Calculated properties

rev-vdW-DF2 predicts that galena (PbS) (+4.5% shear, axes [110] and [001]) has a lowest optical phonon at the zone centre (negative if imaginary) of 22.23 cm⁻¹.
r2SCAN gives Al3CuP2Se2 (P-4m2, tetragonal) a volume of 21.1 Å³/atom.
PBE0 gives Al3As2InP2 (Cmm2, orthorhombic) a highest zone-centre vibration of the computed cell of 413.3 cm⁻¹.
CHGNet 0.3.0 (machine-learned potential) gives CuO4Sr2Zn (P4/mmm, tetragonal) a lowest optical phonon at the zone centre (negative if imaginary) of 23.25 cm⁻¹.
GFN1-xTB (tight binding) gives InGa2As3 (C222) a volume of 24.4 Å³/atom.
r2SCAN predicts that H2IRb (Pmmn, orthorhombic) has a formation energy of -0.89 eV/atom.
HSE06 gives FInMoO4 (C2/m, monoclinic) (uniaxial strain ∥ [001]: +1.5%) a calculated band gap of 5.44 eV.
PBEsol gives AgAlGeSe4 (I-4, tetragonal) a mean electronic relative permittivity of 8.835 and a long-wavelength refractive index (mean over directions) of 2.972.
MEAM (force field) predicts that fcc Al (uniaxial strain ∥ [111]: -2.4%) has a volume of 16.4 Å³/atom. Experiment gives unstrained Al (Fm-3m) a volume of 16.60 Å³/atom (diffraction).
PBEsol gives SSn (I41md, tetragonal) (remark: without LO-TO splitting) a highest zone-center phonon frequency of 186 cm-1.
r²SCAN+D3(BJ) predicts that 3R-MoSe2 (uniaxial strain ∥ [11-20]: -2%) has an energy relative to the unstrained cell of 4.696 meV/atom and a uniaxial stress, positive in tension of -3.739 GPa.
r2SCAN predicts that N4Sc2SnZn (I-4, tetragonal) (remark: without LO-TO splitting) has a highest zone-center phonon frequency of 638 cm-1.